Simulation summary

orthorhombic BiInO4 in #65 by HSE06 hybrid DFT → computed band gap E_g 0.70 eV
monoclinic Bi8CoIn3Nb4O28 in #3 by r2SCAN meta-GGA → bulk modulus B_0 103 GPa
MgTa2O6 in P321 by r2SCAN meta-GGA → bulk modulus B_0 208 GPa [experiment: MgTa2O6 (P42/mnm): bulk modulus = 205.8 GPa (powder, high-pressure synchrotron X-ray diffraction)]
orthorhombic Y2ZrO5 in #62 by r2SCAN meta-GGA → computed band gap E_g 3.70 eV
orthorhombic HfPdGe in #62 by r2SCAN meta-GGA → magnetization M 0.00 Bohr magnetons per atom
cubic Er4CuS3 in #221 by r2SCAN meta-GGA → shear modulus G 46 GPa, Young's modulus 119 GPa
tetragonal RaY2O2 in #139 by r2SCAN+rVV10 → crystallographic density D_x 4.94 g/cm3, decomposition energy (negative if stable) 115 meV/atom, energy of cohesion 5.71 eV per atom, density of states at the Fermi level 0.46 per eV per atom
monoclinic PdGa15Ge4Sb8Te4 in #8, (310) surface plane by r2SCAN+rVV10 → γ_surf 0.77 J/m2
orthorhombic CaFeO(AsO4) in #19 by HSE06 hybrid DFT → V/N 12.7 Å3/atom
tetragonal SrTiO3 in #140 by the study of doping limits (r2SCAN, against HSE06's band edges) → p-type dopability limit above the valence band edge 1.11 eV, n-type pinning energy below the CBM -1.24 eV
orthorhombic Pt5Cu2Si in #55 by r2SCAN meta-GGA → computed band gap E_g 0.00 eV
monoclinic Tl2CdBr8 in #12, start: r²SCAN by GW (G0W0@r2SCAN) → computed band gap E_g 2.70 eV